compound & space group & theory & atomic volume [Å³ per atom] & experimental value \\
\hline
PtHg & R$\bar{3}$m & r²SCAN+rVV10 & 17.8 & PtHg (P4/mmm): volume 16.88 Å³/atom (diffraction) \\
Gd$_3$Y$_2$Pt$_2$Sb & I$\bar{4}$2m & r2SCAN meta-GGA & 26.1 & - \\
TiNi$_6$Si & Fm$\bar{3}$m & r2SCAN meta-GGA & 10.9 & - \\
CsAg(NO$_3$)$_2$ & C2/m & r2SCAN meta-GGA & 15.7 & - \\
CaThIr & Cmcm & r²SCAN+rVV10 & 29.4 & - \\
Li$_2$TiTeO$_6$ & Pnn2 & r2SCAN meta-GGA & 10.4 & - \\
Ba$_2$Pt$_2$SiP & P2$_1$ & r2SCAN meta-GGA & 24.1 & - \\
Ba$_2$Pd$_6$Sb & C2/m & r2SCAN meta-GGA & 21.4 & - \\
AlBO3 & C2/c & r2SCAN meta-GGA & 7.5 & AlBO3 (R-3c): volume 7.91 Å³/atom (diffraction) \\
TiV2Ru5Ge2 & R-3m & r2SCAN meta-GGA & 13.5 & - \\
SmPdAu3 & Cm & r2SCAN meta-GGA & 19.2 & - \\
antiferrodistortive SrTiO$_3$ & - & r2SCAN meta-GGA & 11.9 & volume 11.84 Å³/atom (diffraction) \\
Ni3B & Pnma & r2SCAN meta-GGA & 9.1 & volume 9.48 Å³/atom (293 K, diffraction) \\
monoclinic Na3YCl6 & P21/c & r²SCAN+rVV10 & 24.3 & volume 25.23 Å³/atom (293 K, diffraction) \\
BaPtCd & P4/nmm & r2SCAN meta-GGA & 27.3 & - \\
Sr$_4$NTe$_2$F & P4mm & r²SCAN+rVV10 & 27.7 & - \\